First-principles data

1. CsKF2 [P4/mmm], on the lattice of CsRbF2: GGA-PBE calculated bandgap 4.77 eV
2. MgZnO2 [P3m1]: B3LYP calculated bandgap 3.75 eV; vs observed: MgZnO2 (alloy, P63mc): band gap 4.5 eV (film)
3. theta-Al2O3 [C2/m], +1.5% biaxial strain in the (001) plane: LDA calculated bandgap 4.19 eV; vs observed: unstrained Al2O3 (θ, C2/m): band gap 7.4 eV
4. cubic Laves phase ScCo2: GGA-PBE calculated bandgap 0.00 eV; vs observed: band gap 0 eV (MgCu2 type, a metal, no gap)
5. ZnPb4SSe4 [I4mm]: GGA-PBE calculated bandgap 0.44 eV
6. TiO2 [Pnma]: r2SCAN0 calculated bandgap 5.57 eV; vs observed: TiO2 (phase not stated): band gap 3.0 eV (bulk)
7. MgCdSTe [P3m1], +3% biaxial strain in the (0001) plane: HSE calculated bandgap 1.55 eV
8. SrAl2ZrO6 [R32]: r²SCAN calculated bandgap 3.95 eV
9. CdHfSi2O7 [C2]: GGA-PBEsol calculated bandgap 3.65 eV
10. InGa3Te4 [P3m1], +1.5% uniaxial strain along [1-100]: HSE06@PBE calculated bandgap 0.55 eV
11. In2GaAlP4 [I-4], -1% biaxial strain in the (100) plane: PBE0@PBE calculated bandgap 2.87 eV; vs observed: unstrained Al0.25Ga0.25In0.5P (alloy, F-43m): band gap 2.25 eV (disordered alloy, at direct-indirect crossover composition)
12. MgCdZn2Te4 [Cm], +1.5% biaxial strain in the (001) plane: PBE0@PBE calculated bandgap 2.48 eV